When Ba6O2PbSn in P4/mmm is calculated with SevenNet-0+D3(BJ) (machine-learned potential), the ΔHf is -1.5 eV per atom. Experimentally, O3PbSe (P21/m) has a formation enthalpy of -537.6 kJ/mol, or -1.114 eV/atom (monoclinic, 298 K). We ran MACE-MPA-0 (machine-learned potential) on O3PbSe in P2_1/m (remark: doubtful: it includes the strain energy of another functional's geometry) and found that its ΔHf is -1.2 eV per atom. We ran AM05 on AuCuIn2 in P-3m1 (remark: doubtful: it includes the strain energy of another functional's geometry) and found that its ΔHf is 0.0 eV per atom. Measurements on HfO2 (phase not stated) find a formation enthalpy of -1113.7 kJ/mol. When HfO2 in P4_2/nmc is calculated with LDA (remark: doubtful: it includes the strain energy of another functional's geometry), the ΔHf is -3.8 eV per atom. When ordered Sc0.75Al0.25N in Pm-3m is calculated with PET-OMat-S (machine-learned potential), the ΔHf is -1.7 eV per atom. When Ge2P4Si in P2_1/m is calculated with PBE, the ΔHf is 0.2 eV per atom. In the lab, Ga2O3 (C2/m) shows a formation enthalpy of -1080 kJ/mol, or -2.24 eV/atom (298 K). We ran rVV10 on alpha-Ga2O3 (remark: doubtful: it includes the strain energy of another functional's geometry) and found that its ΔHf is -1.9 eV per atom. We ran PBE on BrCoS in Pmmn (remark: doubtful: it includes the strain energy of another functional's geometry) and found that its ΔHf is -0.4 eV per atom. When ordered Mg0.25Zn0.75O in R3m is calculated with PBE (remark: doubtful: it includes the strain energy of another functional's geometry), the ΔHf is -1.7 eV per atom. We ran PBE+D3(BJ) on MoSe4Ta in Pmmn and found that its ΔHf is -0.7 eV per atom. When CaTe2 in Pa-3 is calculated with r2SCAN, the ΔHf is -1.2 eV per atom. In the lab, ZnS (phase not stated) shows a formation enthalpy of -205.98 kJ/mol (298.15 K). When 4H-ZnS in P63mc is calculated with MACE-MPA-0 (machine-learned potential), the ΔHf is -0.8 eV per atom. We ran PBEsol on GaInO3 in R3 and found that its ΔHf is -1.7 eV per atom. When F6HgMnRb2 in Fm-3m is calculated with PBEsol, the ΔHf is -2.3 eV per atom. Experiment gives Nb2O5 (phase not stated) a formation enthalpy of -462.96 kcal/mol, or -2.868 eV/atom (298 K). When Nb2O5 in Cm is calculated with SevenNet-0+D3(BJ) (machine-learned potential), the ΔHf is -2.5 eV per atom. In experiments on Al2O3 (α, R-3c), the formation enthalpy is -1675 kJ/mol (298 K). When theta-Al2O3 is calculated with r²SCAN+rVV10 (remark: doubtful: it includes the strain energy of another functional's geometry), the ΔHf is -3.4 eV per atom. When CuNi in P-6m2 is calculated with SevenNet-0 (machine-learned potential), the ΔHf is 0.0 eV per atom. When In4S4SeTe in P1 is calculated with PET-OMat-S (machine-learned potential), the ΔHf is -0.4 eV per atom. In the lab, AlH3 (Pnnm) shows a formation enthalpy of -7.1 kJ/mol (powder, DSC). We ran r2SCAN on γ-AlH3 (remark: doubtful: it includes the strain energy of another functional's geometry) and found that its ΔHf is -0.1 eV per atom. We ran LDA on Bi3SbSe3Te3 in Cm (remark: doubtful: it includes the strain energy of another functional's geometry) and found that its ΔHf is -0.2 eV per atom. When Hf2N3Sc in Immm is calculated with PET-OMAD-S (machine-learned potential), the ΔHf is -2.1 eV per atom. We ran WC on LaCuAl3 in I4mm (remark: doubtful: it includes the strain energy of another functional's geometry) and found that its ΔHf is -0.5 eV per atom. When BaAgAs in P63/mmc is calculated with PBE (remark: doubtful: it includes the strain energy of another functional's geometry), the ΔHf is -0.8 eV per atom. We ran LDA on In3NP2 in P3m1 (remark: doubtful: it includes the strain energy of another functional's geometry) and found that its ΔHf is -0.1 eV per atom. We ran PET-OMat-S (machine-learned potential) on ordered Ta1.5Nb1.5W in Pmmm and found that its ΔHf is 0.0 eV per atom. We ran PET-OMat-S (machine-learned potential) on N6Nb2TaV3 in P-6 and found that its ΔHf is -1.1 eV per atom. When Br2CdCl4Cs2Pb in P4/mmm is calculated with PBE, the ΔHf is -1.5 eV per atom. When Co2CuTa in P3m1 is calculated with PET-OMat-S (machine-learned potential), the ΔHf is 0.2 eV per atom. When AlB3N4 in P-43m is calculated with LDA, the ΔHf is -1.3 eV per atom. When BaNiS2 in P4/nmm is calculated with vdW-DF-cx (remark: doubtful: it includes the strain energy of another functional's geometry), the ΔHf is -1.4 eV per atom. We ran PBE on AgCl2Cu in P3m1 and found that its ΔHf is -0.4 eV per atom. We ran PBEsol on an ultrathin sheet of Bi3SbSe6 and found that its ΔHf is -0.3 eV per atom.